Simulation summary

Compound; Symmetry; Method; Result; expt.
As1 K1 Mo1 O6; Fddd; hybrid DFT (HSE06); calculated least direct gap 4.18 eV; -
Cs2 Ni3 S4; P63/mmc; hybrid DFT (HSE06); calculated least direct gap 2.73 eV; -
Ga2 Te5; I4/m; hybrid DFT (HSE06); calculated least direct gap 1.55 eV; Ga2 Te5 (I4/m): smallest direct gap 1.36 eV (film, optical absorption corrected for scattering)
F1 O1 Sb1; P212121; r²SCAN+D4; calculated least direct gap 4.11 eV; -
K4MgAs2; R-3m; hybrid DFT (HSE06); calculated least direct gap 1.14 eV; -
LiBiPt2O4; P4/nmm; hybrid DFT (HSE06); calculated least direct gap 2.05 eV; -
Ba1 N2 Sn1; R-3m; DFT (r2SCAN); calculated least direct gap 1.30 eV; -
Al1 F4 Li1; F-43m; hybrid DFT (HSE06); calculated least direct gap 9.26 eV; -
β-Mg2P2O7; C2/m; hybrid DFT (HSE06); "calculated least direct gap 7.76 eV; density 3.14 g/cm³; energy above competing phases 6 meV/atom"; Mg2P2O7 (monoclinic, P21/c): density 3.06 g/cm³
B2 F2 O4 Zr1; Fmm2; hybrid DFT (HSE06); "calculated least direct gap 6.33 eV; density 3.23 g/cm³"; -
Al2 B2 Ca1 O7; R32; hybrid DFT (HSE06); calculated least direct gap 6.55 eV; -
Ag1 Bi1 O6 Ti2; R3; hybrid DFT (HSE06); "calculated least direct gap 3.91 eV; calculated band gap with spin-orbit coupling 3.55 eV; density 7.07 g/cm³; energy above competing phases 62 meV/atom"; -
chalcopyrite MgGeAs2; -; hybrid DFT (HSE06); "calculated least direct gap 1.50 eV; density 4.14 g/cm³; energy above competing phases 7 meV/atom"; -
O4 Sn3; P21/c; hybrid DFT (HSE06); "calculated least direct gap 2.82 eV; calculated band gap with spin-orbit coupling 2.76 eV; density 5.91 g/cm³; energy above competing phases 14 meV/atom"; O4 Sn3 (P21/c): band gap 2.61 eV (nanostructure, diffuse reflectance)
Ba1 F6 K1 Sc1; P3; hybrid DFT (HSE06); calculated least direct gap 9.29 eV; -
Na3 O2 P1 S2; Cm; hybrid DFT (HSE06); calculated least direct gap 5.20 eV; -
LuAlF6; Pca21; hybrid DFT (HSE06); calculated least direct gap 8.70 eV; -
CsGe2I5; Cmm2; hybrid DFT (HSE06); calculated least direct gap 1.37 eV; -
Bi1 F1 O1; Pbcm; hybrid DFT (HSE06); calculated least direct gap 4.41 eV; Bi1 F1 O1 (P4/nmm): band gap 3.4 eV
Ca1 F4 Zn1; I4/mcm; DFT (r2SCAN); calculated least direct gap 5.58 eV; -
Bi1 I1 Mn1 Te2; R3m; hybrid DFT (HSE06); calculated least direct gap 1.91 eV; -
Th3P4-type Th3Sb4; -; DFT (r2SCAN); calculated least direct gap 0.48 eV; -
NaMgBN2; I-4m2; hybrid DFT (HSE06); calculated least direct gap 3.83 eV; -
Ge1 Hf2 I4 N2; Pm; hybrid DFT (HSE06); calculated least direct gap 2.42 eV; -